Simulation summary

(110) Pb$_{2}$SeTe surface (space group Pmc2$_{1}$), 9.5 Å film; DFT (PBE); valence band maximum below the vacuum level: 4.45 eV
Hf$_{2}$TiC$_{3}$ (space group P-3m1), neutral interstitial C (C$_{\mathrm{i}}$), 24-atom cell, from the pure elements; RPBE (remark: doubtful: it includes the strain energy of another functional's geometry); formation energy E$_{f}$: 3.25 eV
Zr4CN3 (space group C2/m), (010) surface, 4.8 Å film; DFT (PBE); work function: 3.36 eV
β-Si$_{3}$N$_{4}$ (space group P6$_{3}$/m), C at the N position (C$_{\mathrm{N}}$) (site 1 of 2), 3.12% C; PBE+D3(BJ); cell spin magnetic moment: 1 Bohr magnetons; highest spin moment of any atom: 0.772 Bohr magnetons
Hf3ZrO8 (space group Amm2), Nb substituting for Hf (site 1 of 2), 1 in 6; rSCAN; cell spin magnetic moment: 1 Bohr magnetons; highest spin moment of any atom: 0.765 Bohr magnetons
ScAlO$_{3}$ (space group R3c); r2SCAN+rVV10; m$_{e}$*: 3.18 m₀
GeIn2Te4, neutral Ge vacancy in a sheet, 28-atom cell; r2SCAN meta-GGA; density of states within about 0.4 eV of the Fermi energy: 0.513 states/eV per atom
(110) chalcopyrite AgInSe$_{2}$ surface, 8.8 Å film; HSEsol; valence band maximum below the vacuum level: 6.30 eV
A15 Mo$_{3}$Ga (space group Pm-3n), Al at the Ga position (Al$_{\mathrm{Ga}}$), 1 in 8; DFT (PBE); density of states within about 0.4 eV of the Fermi energy: 0.463 states/eV per atom
AlB2P2Sb (space group P3m1), (11-20) surface, 5.4 Å film; DFT (PBE); mean NN distance: 2.031 Å; slab thickness between the outermost nuclei: 4.429 Å; closest atom–atom distance: 1.756 Å
wurtzite GaN, neutral Ga vacancy defect (Vac$_{\mathrm{Ga}}$), 36-atom cell; DFT (PBE); cell spin magnetic moment: 2.992 Bohr magnetons; highest spin moment of any atom: 0.238 Bohr magnetons
wurtzite InN (space group P6$_{3}$mc); DFT (PBEsol); average volume per atom: 15.4 Å³/atom [measured: volume = 15.39 Å³/atom (diffraction)]
PbBr2 (space group R-3m); PET-OMat-S (machine-learned potential) (remark: doubtful: it includes the strain energy of another functional's geometry); E$_{f}$: -1.07 eV per atom [measured: PbBr2 (Pnma): formation enthalpy = -278.7 kJ/mol, or -0.9628 eV/atom (standard enthalpy quoted from a thermochemical table)]
rock-salt PbTe (space group Fm-3m), neutral interstitial Pb (Pb$_{\mathrm{i}}$), 32-atom cell; DFT (PBE); maximum host-atom displacement: 0.377 Å
PdNiBi2 (space group P-3m1); DFT (PBEsol); E$_{f}$: -0.18 eV per atom
CuSnS$_{2}$ (space group P4mm), sheet, 3 layers; rev-vdW-DF2; mean NN distance: 2.428 Å; out-of-plane distance between the outermost atoms: 9.235 Å; mean layer spacing: 3.792 Å
(11-20) NaSn$_{2}$As$_{2}$ surface (space group R-3m), 4.1 Å film; r2SCAN meta-GGA; work function: 4.36 eV
InGa$_{5}$As$_{2}$P$_{4}$ (space group P1); r2SCAN meta-GGA; directional harmonic mean hole mass ⟨1/m$_{h}$*⟩⁻¹: 0.260 m₀
Hf$_{2}$Ta$_{2}$NbCN$_{4}$ (space group Cm); PET-OMat-S (machine-learned potential) (remark: doubtful: the cell and its end members may not have kept one structure); mixing energy relative to Hf$_{2}$Nb$_{3}$CN$_{4}$ and Hf$_{2}$Ta$_{3}$CN$_{4}$ in the Cm structure: -10.06 meV per atom
fluorite-type NiSi$_{2}$, neutral Si antisite on the Ni site (Si$_{\mathrm{Ni}}$), 24-atom cell; DFT (PBE); density of states within about 0.4 eV of the Fermi energy: 0.293 states/eV per atom
Sc$_{2}$InN$_{3}$ (space group P-3m1), neutral N vacancy defect (Vac$_{\mathrm{N}}$) (next to 6 Sc), under +3% of biaxial strain in the (0001) plane ({111} on the underlying cubic axes), 24-atom cell, from the pure elements; DFT (PBE) (remark: doubtful: it includes the strain energy of another functional's geometry); formation energy E$_{f}$: 4.02 eV
Al2Ga2AsPSb2 (space group Pm), neutral Sb vacancy (site 2 of 2), 32-atom cell, from the pure elements; DFT (PBEsol) (remark: doubtful: it includes the strain energy of another functional's geometry); formation energy E$_{f}$: 2.29 eV
BiInSb$_{2}$Te$_{6}$ (space group Cm), sheet, 1 layer; PBE+D3(BJ) (remark: doubtful); CBM depth below vacuum: 4.71 eV
Sr$_{2}$HfTiO$_{6}$ (space group I4/m); DFT (PBEsol); directional harmonic mean hole mass ⟨1/m$_{h}$*⟩⁻¹: 2.031 m₀; shear modulus (VRH average): 86.37 GPa; aggregate Young's modulus Y (VRH): 222.1 GPa; elastic stiffness c11: 286.9 GPa; elastic stiffness c12: 96.80 GPa
Ga$_{2}$NAs (space group P3m1); DFT (PBE); density of states within about 0.4 eV of the Fermi energy: 0.135 states/eV per atom
W$_{2}$MoGe$_{2}$Si$_{4}$ (space group Cm), Sb at the Ge position (Sb$_{\mathrm{Ge}}$) (next to 1 Mo, 5 Si and 4 W), 1 in 6; revPBE (remark: doubtful: it includes the strain energy of another functional's geometry); substitution energy E$_{sub}$: 1.54 eV
Al3NPSb (space group Cm), (010) surface, 7.3 Å film; r2SCAN+D3(BJ) (remark: doubtful: it includes the strain energy of another functional's geometry); specific surface energy: 0.73 J/m^2
ordered In0.5Ga0.5AlS3 (space group R3); DFT (PBE); m$_{e}$*: 0.14 m₀
(10-10) AuS surface (space group P6$_{3}$mc), 13.2 Å film; DFT (PBEsol); density of states within about 0.2 eV of the Fermi energy: 0.692 states/eV per atom
Pt$_{2}$GeSi (space group P2$_{1}$/m); PET-OMat-S (machine-learned potential); bulk modulus B$_{0}$: 154 GPa
(001) TiO$_{2}$ surface (space group Pnma), 4.5 Å film; DFT (PBE) (remark: doubtful: it includes the strain energy of another functional's geometry); specific surface energy: 0.65 J/m^2 [measured: TiO2 (rutile, P42/mnm): mean surface energy = 2.2 J/m² (anhydrous surface)]
ZrTiN2 (space group R-3m), neutral Ti-on-Zr antisite, 28-atom cell, from the pure elements; DFT (PBEsol); formation energy E$_{f}$: 0.11 eV